First-principles data

We ran TM on BaCo2Ge [P63/mmc] (at 3 GPa) and found that its average DOS within approximately ±0.2 eV of the Fermi level is 1.013 states/eV per atom, its spin polarisation in the vicinity of the Fermi level is -33.43 % and its largest atomic spin magnetic moment is 1.348 Bohr magnetons.
When TaMoCo [I4mm, #107] is calculated with DFT (PBEsol), the average DOS within approximately ±0.2 eV of the Fermi level is 1.276 states/eV per atom, the Fermi-surface average of v$_F$ is 2.758 10⁵ m/s, the spin polarisation in the vicinity of the Fermi level is -4.25 %, the VRH shear modulus G is 46.81 GPa, the Hill-averaged Young's modulus is 131.4 GPa and the largest atomic spin magnetic moment is 1.113 Bohr magnetons.
When Cd6SnSiNF [F-43m] is calculated with hybrid DFT (HSE06), the calculated band gap is 0.00 eV.
We ran AM05 on ordered In$_{0.6}$Al$_{0.4}$P$_{0.8}$As$_{0.2}$ [R3m, #160] and found that its calculated smallest direct gap is 0.963 eV.
We ran rVV10 on Hf$_2$TiV$_2$Se$_{10}$ [P$\bar{3}$m1, #164] and found that its K$_0$ is 39 GPa.
We ran MACE-MPA-0 (machine-learned potential) on Mn$_2$SnAl [P4/mmm, #123] and found that its formation enthalpy is 0.00 eV atom⁻¹.
When Sn3Cl2Br4 [P-3m1] is calculated with rev-vdW-DF2, the formation enthalpy is -1.05 eV atom⁻¹.
When chalcopyrite CuGaS$_2$ (-1.2% biaxial strain in the (110) plane) is calculated with DFT (r2SCAN), the strain energy E$_s$ is 2.911 meV atom⁻¹ and the average in-plane stress (tensile positive) is -2.010 GPa.
We ran DFT-LDA on ordered VCoSi$_{0.25}$Ge$_{0.75}$ [P$\bar{4}$3m, #215] and found that its calculated smallest direct gap is 0.935 eV.
When HgTa$_2$O$_6$ [P4$_2$/mnm, #136] (-1.5% biaxial strain in the (001) plane) is calculated with hybrid DFT (HSE06), the calculated smallest direct gap is 3.906 eV, the strain energy E$_s$ is 5.130 meV atom⁻¹ and the average in-plane stress (tensile positive) is -4.066 GPa.
When FePtPd$_3$Ir$_3$ [Pmm2, #25] is calculated with PBEsol+DMFT, the maximum dynamically screened moment of a d shell in the paramagnetic state is 2.565 Bohr magnetons and the largest unscreened (instantaneous) d-shell local moment is 2.811 Bohr magnetons.
When rutile GeO$_2$ [P4$_2$/mnm, #136] (+1% uniaxial strain along [100]) is calculated with DFT (r2SCAN), the V/N is 9.4 Å³/atom. When unstrained GeO2 (P42/mnm) is measured, the volume is 9.26 Å³/atom (diffraction).
We ran DFT (r2SCAN) on ThRhP [F$\bar{4}$3m, #216] (remark: doubtful: the cell is unstable against strain in DFT) and found that its elastic constant C$_{11}$ is 194.2 GPa, its elastic constant C$_{12}$ is 108.0 GPa and its elastic constant C$_{44}$ is -9.18 GPa.
When BaCo$_3$Cu$_2$ [P6/mmm, #191] is calculated with hybrid DFT (HSE06), the softest optical mode frequency at q = 0 (negative if unstable) is 82.49 cm^-1.
When Sc$_5$IrIn$_4$ [P4/mmm, #123] (-0.5% biaxial strain in the (001) plane) is calculated with LAK, the average DOS within approximately ±0.2 eV of the Fermi level is 0.771 states/eV per atom.
When YPd$_4$Cu$_2$In [R$\bar{3}$m, #166] is calculated with DFT (PBEsol) (remark: doubtful), the average DOS within approximately ±0.2 eV of the Fermi level is 0.468 states/eV per atom.